Computed values

According to PBE, PbSb₂O₆ in #166 (at 1.5 gigapascals) has a dilatation ΔV/V of -1.252 %. According to r2SCAN, SrCsBr₃ in #62 has a calculated density of 3.891 g/cc, an average nearest-neighbour interatomic distance of 3.155 Å, a length of lattice vector a of 9.877 Å, a unit cell dimension b of 4.669 Å, a unit-cell edge length c of 17.04 Å and a mean distance d_avg of the 6 nearest atoms from the Sr site of 3.068 Å. At the PBE level, Sn3Ge8Si3 in Cm (+2.25% uniaxial strain along [001], other dimensions held) shows a density of electronic states g(E) within roughly 0.4 eV on either side of the Fermi level of 0.092 states/eV per atom, a strain energy E_s of 3.562 meV atom⁻¹ and an applied uniaxial stress (σ > 0 for tension) of 2.046 GPa. At the PBEsol level, Mn3Co2Ni7 in P2/m (-0.8% biaxial strain in the (001) plane) shows a magnetization M of 1.09 μ_B/atom. According to mBJ, GaAl2BN4 in Fmm2 has an average electron effective mass of 0.46 m_0. At the PBEsol+D3(BJ) level, Al₃GaIn₂N₆ in #156 (at 2.5 gigapascals) shows an average electron effective mass of 0.18 m_0. According to r2SCAN, NbTaNa₂O₆ in #25 (at 12 gigapascals) has a longest O bond length in the first coordination shell of 2.022 Å and a dilatation ΔV/V of -5.631 %. At the PBEsol+D3(BJ) level, ordered Hg₀.₅Zn₀.₅S in #164 (remark: doubtful: it relaxed to a cell whose proportions differ from the given one's by over 8%) shows a heat of formation of -0.44 eV atom⁻¹. According to r²SCAN+D3(BJ), Ba2PbSnO6 in P4/mmm (-1% uniaxial strain along [110]) has a computed band gap of 0.00 eV. In experiments on Pt2Li (Fd-3m), a = 7.6 Å (diffraction). According to PBE, Pt₂Li in #227 has a calculated density of 12.85 g/cc, an average nearest-neighbour interatomic distance of 2.779 Å, a length of lattice vector a of 7.433 Å and a mean distance d_avg of the 16 nearest atoms from the Li site of 3.116 Å. In the lab, InH3O3 (Im-3) shows a band gap of 5.15 eV. According to LAK, InH₃O₃ in #176 has a computed smallest direct gap of 3.418 eV. At the MACE-MPA-0 (machine-learned potential) level, Nb₂C in #164 ((0001) biaxial strain, ε = -1%) (remark: without LO-TO splitting) shows an ω_max(Γ) of 566 cm^-1. At the PBE+D3(BJ) level, ordered InSe₀.₇₅S₀.₂₅ in #156 (P3m1 ordering, 0% unlike pairs) shows a heat of formation of -0.51 eV atom⁻¹. According to PBE, Hg4SSe3 in Pm has a volume of 29.9 A^3/atom. According to r2SCAN, double perovskite InAgCs₂F₆ in #225 has a heat of formation of -2.64 eV atom⁻¹. At the LDA level, ReMoTe₄ in #187 (at 2 gigapascals) shows a total density of states (TDOS) at E_F of 0.665 states/eV per atom, a DOS spin polarization near E_F of 15.54 % and a maximum atom-resolved spin moment of 0.389 μB. According to PBEsol, AlCoAg in #107 ((001) biaxial strain, ε = +3%) (remark: without LO-TO splitting) has an ω_max(Γ) of 305 cm^-1. According to LDA, CdCaSi₂O₆ in #15 (keeping the CaZnSi₂O₆ lattice) has an average nearest-neighbour interatomic distance of 1.711 Å and a mean distance d_avg of the 6 nearest atoms from the Cd site of 2.164 Å. At the MACE-MPA-0+D3(BJ) (machine-learned potential) level, InGa3Se2S2 in P3m1 shows a heat of formation of -0.62 eV atom⁻¹. At the PBE level, Mo₂W in #12 ((001) biaxial strain, ε = +1%) shows a density of electronic states g(E) within roughly 0.2 eV on either side of the Fermi level of 0.549 states/eV per atom. At the PBEsol+U level, WTiLi₂O₆ in #146 (uniaxially strained by -2.25% along [0001]) shows a computed smallest direct gap of 2.971 eV. According to PET-OMAD-S+D3(BJ) (machine-learned potential), Al₄Te₂SeS in #156 has a heat of formation of -0.43 eV atom⁻¹. According to PET-OMat-S (machine-learned potential), TaV3O8 in Pmmm has a min. optical phonon freq. at Γ (imag. as negative) of -53.49 cm^-1. At the SCAN level, ZrSiO4 in Pmma (remark: doubtful) shows a harmonic average of the effective mass of holes over crystal directions of 1.556 m_0. According to LDA, TiSnS4 in P2/m (remark: doubtful: it includes the strain energy of another functional's geometry) has a heat of formation of -0.90 eV atom⁻¹. According to LDA, CrVRbO₆ in #74 has a heat of formation of -2.24 eV atom⁻¹. Experiment gives unstrained MnRb2F6 (Fm-3m) a volume of 16.64 Å³/atom (diffraction). According to PBEsol, cubic MnRb₂F₆ ((111) biaxial strain, ε = -0.8%) has a volume of 16.7 A^3/atom. At the PBEsol level, 4H-GeC ((0001) biaxial strain, ε = +2%) shows a harmonic average of the effective mass of holes over crystal directions of 0.384 m_0, a strain energy E_s of 13.38 meV atom⁻¹ and a ⟨σ_∥⟩ (tension positive) of 8.900 GPa. According to PBEsol, Sn₄PdFe₆ in #166 has a density of electronic states g(E) within roughly 0.4 eV on either side of the Fermi level of 0.716 states/eV per atom, a DOS spin polarization near E_F of -38.00 % and a maximum atom-resolved spin moment of 2.086 μB. At the HSE03 level, a free-standing 2D crystal of ordered W₀.₅Mo₀.₅Te₂ (ε_xx = +6%, other strain components zero, x ∥ shortest lattice vector) shows an IP of 5.15 eV. As measured, Sr2Mn2O5 (Pbam) has an ordered moment of 3.44 μB (for Mn, at 20 K, by neutron diffraction, on a powder). At the LDA level, Sr2Mn2O5 in Pbam (remark: not the ground state) shows a maximum atom-resolved spin moment of 3.431 μB. Experimentally, Ga0.75Al0.25As (alloy, F-43m) has a band gap of 1.81 eV (film, 300 K, direct, reflectivity). According to PBE0+D4, ordered Ga₀.₇₅Al₀.₂₅As in #115 has a computed smallest direct gap of 2.187 eV.